La2SeCl2 in No. 166 / r2SCAN+rVV10 / volume 29.1 Å³/atom
Zn2Au3Pd3 in No. 189 / r²SCAN / volume 15.6 Å³/atom
Ag5SF4 in No. 87 / r²SCAN / volume 15.2 Å³/atom
Bi2NaRbCs4 in No. 187 / r2SCAN+rVV10 / volume 50.5 Å³/atom
AuNi3Ge6 in No. 166 / r²SCAN / volume 15.7 Å³/atom
C6H4ClNO3 in No. 14 / r2SCAN+rVV10 / volume 10.4 Å³/atom; vs expt.: volume 11.22 Å³/atom (293 K, diffraction)
URh2Na3Se6 in No. 12 / r²SCAN / volume 22.0 Å³/atom
RuNb3Ta4 in No. 123 / r²SCAN / volume 17.4 Å³/atom
Sn4GaTe5 in No. 71 / r2SCAN+rVV10 / volume 30.3 Å³/atom
AlHgAgF6 in No. 163 / r²SCAN / volume 14.0 Å³/atom
Al3Ta2Sc4C3 in No. 15 / r²SCAN / volume 16.2 Å³/atom
Sn2GeTe3 in No. 6 / r2SCAN+rVV10 / volume 30.7 Å³/atom
Bi2MnEu in No. 139 / r2SCAN+rVV10 / volume 28.2 Å³/atom
Zn2IrNi5 in No. 2 / r²SCAN / volume 11.6 Å³/atom
NpAsTe in No. 11 / r2SCAN+rVV10 / volume 26.0 Å³/atom
YPt2Ga3 in C2/m / r²SCAN / volume 17.9 Å³/atom
Cd6Ba11Sb12 in No. 12 / r2SCAN+rVV10 / volume 36.1 Å³/atom
PbBa4S5 in No. 79 / r2SCAN+rVV10 / volume 31.5 Å³/atom
Al4ZnAg3Ca2 in No. 115 / r²SCAN / volume 20.4 Å³/atom
MoSeBr3 in No. 13 / r2SCAN+U+rVV10 / volume 28.0 Å³/atom
In4AgNi in No. 123 / r²SCAN / volume 21.6 Å³/atom
K2ZnSiSe4 in Fddd / r2SCAN+rVV10 / volume 28.1 Å³/atom
UP2O8I in No. 12 / r²SCAN / volume 19.5 Å³/atom
BiY3Li4S8 in No. 166 / r²SCAN / volume 20.7 Å³/atom
DyCsSiS4 in No. 19 / r2SCAN+rVV10 / volume 26.3 Å³/atom; vs expt.: volume 26.71 Å³/atom (diffraction)
Pd3CeAs2 in No. 12 / r²SCAN / volume 18.4 Å³/atom; vs expt.: volume 18.14 Å³/atom (diffraction)
Cs2Np2PO4F7 in No. 14 / r2SCAN+U / volume 16.5 Å³/atom
Fe2Rh3Ir4 in C2/m / r²SCAN / volume 13.8 Å³/atom
CeS3 in No. 11 / r2SCAN+rVV10 / volume 24.3 Å³/atom
Na2Ba2B10O19H2 in No. 5 / r²SCAN / volume 10.2 Å³/atom; vs expt.: volume 10.20 Å³/atom (diffraction)
C10H18AgN3O6 in No. 2 / r2SCAN+rVV10 / volume 8.7 Å³/atom
PdFe3Ti4 in No. 123 / r²SCAN / volume 14.1 Å³/atom